Ba2CrCuF8 (#69), +1.5% equibiaxial strain in (100), other strain components zero | GGA-PBE (remark: doubtful) | DOS near E_F (about ±0.4 eV) 0.388 states/eV per atom | degree of spin polarisation around E_F 43.20 %
CuO2Pb, sheet | revPBE | DOS near E_F (about ±0.2 eV) 0.243 states/eV per atom
SSe3TeZn5 (#44), +3% (001) biaxial strain | mBJ | effective mass of electrons 0.20 m_0
InLi3 (#139) | r²SCAN | formation energy -0.28 eV atom⁻¹
La2O3 (#164) | LDA | computed energy gap 3.73 eV [experimental value: band gap 6.0 eV]
tetragonal CaCl2 | SCAN | volume per atom 28.1 Å^3/atom [experimental value: CaCl2 (Pnnm): volume 28.09 Å³/atom (diffraction)]
BaIn4MnO8 (#44) | PBE+U | magnetic moment 0.36 μB/atom
CrNiSTe (#156) | SevenNet-l3i5 (machine-learned potential) (remark: doubtful: it relaxed to a cell whose proportions differ from the given one's by over 8%) | formation energy -0.21 eV atom⁻¹
NbO6Pb2Ru (#123), -2.25% (001) biaxial strain | GGA-PBE | DOS near E_F (about ±0.2 eV) 0.254 states/eV per atom | degree of spin polarisation around E_F -44.72 % | largest single-site spin moment (m_max) 0.826 μB | strain energy per atom 16.91 meV per atom | half-trace of the in-plane stress tensor (compression negative) -9.213 GPa
CrHfN2 (#187) | HSE | magnetic moment 0.53 μB/atom
ordered AlSe0.75S0.25 (#156) | PBEsol+D3 | bulk modulus K 37 GPa
Sc3AlGaN5 (Imm2), +2.25% biaxial strain in the (010) plane | GGA-PBE (remark: doubtful) | orientationally averaged electronic relative permittivity ε_r,∞ 9.166 | direction-averaged n(0) 3.028
HfO6Pb2Sn (#107), at 4 gigapascals | GGA-PBEsol | hole effective mass (harmonic mean over directions) 0.618 m_0
ordered Sn0.75Ge0.25O2 (#71), +1.5% equibiaxial strain in (100), other strain components zero | HSE06@PBE | computed energy gap 2.50 eV
YInN2 (R-3m), at 4.5 GPa | GGA-PBEsol | volume per atom 13.0 Å^3/atom
C2Cd3Se2Zn3 (#35), lattice fixed to that of Cd3Zn3C2Te2 | LDA | DOS near E_F (about ±0.2 eV) 0.218 states/eV per atom